Simulation summary

We ran DFT (PBE) on CsCl-type TaRu and found that its cell volume per atom is 15.9 Å³ per atom. As measured, TaRu (Pm-3m) has a volume of 16.19 Å³/atom (diffraction).
When Ti₃SSe₅ in #156 is calculated with rev-vdW-DF2, the cell volume per atom is 21.0 Å³ per atom.
When AlSi₂S₆ in #21 is calculated with DFT (PBEsol), the cell volume per atom is 27.3 Å³ per atom.
We ran PET-OMat-S (machine-learned potential) on Ag5CuSn2 in Pm and found that its cell volume per atom is 18.7 Å³ per atom.
When β-CoAl is calculated with DFT-LDA, the cell volume per atom is 10.8 Å³ per atom.
When InGa₃Te₄ in #156 (uniaxial [11̄00] strain of +1%) is calculated with PBE+D3(BJ), the cell volume per atom is 31.2 Å³ per atom.
When 1T-Sc₂CCl₂ in #164 is calculated with rVV10, the cell volume per atom is 18.3 Å³ per atom.
When GaAl₃As₄ in #6 is calculated with GFN1-xTB (tight binding), the cell volume per atom is 22.2 Å³ per atom.
When Co₄SnSb₁₂ in #204 is calculated with DFT (PBE), the cell volume per atom is 22.9 Å³ per atom.
When Pt₂Se₃Te in #164 is calculated with PBE+D3(BJ), the cell volume per atom is 20.8 Å³ per atom.
When In₄PAs₃ in #215 (uniaxial [111] strain of +1.6%) is calculated with PET-OMAD-S (machine-learned potential), the cell volume per atom is 27.8 Å³ per atom.
When Ge₂HfTiO₆ in #225 is calculated with MACE-MPA-0 (machine-learned potential), the cell volume per atom is 12.8 Å³ per atom.